Computed values

cubic titanium orthosilicate (TiSiO$_4$) (F$\bar{4}$3m); PBEsol; theoretical min. direct gap 4.404 eV
tetragonal lanthanum niobate (LaNbO$_4$) (P$\bar{4}$m2), same cell size and shape as YNbO$_4$; GW (G0W0 from PBE); theoretical min. direct gap 2.227 eV; vs measured: unstrained LaNbO4 (monoclinic fergusonite, C2/c): band gap 4.35 eV (powder, UV-vis diffuse reflectance)
O3-NaO$_2$Sc, (0001) plane strained biaxially by -1.5%; AM05; theoretical min. direct gap 4.653 eV
tetragonal BST50 (BaSrTi$_2$O$_6$) (P4/mmm); HSEsol; theoretical min. direct gap 3.299 eV; vs measured: BaSrTi2O6 (alloy, Pm-3m): smallest direct gap 3.96 eV (film, optical transmittance)
tetragonal silicon disulfide; HSE06@PBE; theoretical min. direct gap 4.423 eV
monoclinic LaO$_7$ScSi$_2$ (C2), same cell size and shape as LaLuSi$_2$O$_7$; PBEsol; theoretical min. direct gap 4.570 eV
monoclinic GeN$_8$Si$_2$Sn$_3$ (Pm); PBEsol; theoretical min. direct gap 1.214 eV
hexagonal boron nitride, +3% uniaxial strain parallel to [11$\bar{2}$0]; HSE06@PBE; theoretical min. direct gap 4.684 eV; vs measured: BN (hexagonal (layered), P63/mmc): smallest direct gap 6.42 eV (film, 300 K, photocurrent excitation spectroscopy)
tetragonal ordered Zr$_{0.5}$Hf$_{0.5}$O$_2$ (P$\bar{4}$m2); PBE0@PBE; theoretical min. direct gap 7.113 eV
orthorhombic B$_2$GaN$_3$ (Fmm2); r2SCAN+rVV10; theoretical min. direct gap 4.096 eV
trigonal GaAl$_2$As$_3$ (gallium aluminum arsenide) (P3m1); PBE; theoretical min. direct gap 0.933 eV
orthorhombic YGa$_4$N$_5$ (yttrium gallium nitride) (Immm); AM05; theoretical min. direct gap 0.525 eV
monoclinic BiSbSe$_3$ (Cc), (100)-plane biaxial strain: +2%, cell clamped out of plane; WC; theoretical min. direct gap 0.573 eV
alpha-cristobalite silicon dioxide (P4$_1$2$_1$2); LDA; theoretical min. direct gap 5.335 eV; vs measured: SiO2 (P42/mnm): optical gap 8.75 eV (single crystal, 290 K, optical absorption threshold)
tetragonal InAlO$_3$ (indium aluminum oxide) (I4/mcm); PBE; theoretical min. direct gap 0.776 eV
Cu2InAlO4 (P-3m1), -0.5% uniaxial strain along [0001]; HSE06; theoretical min. direct gap 3.214 eV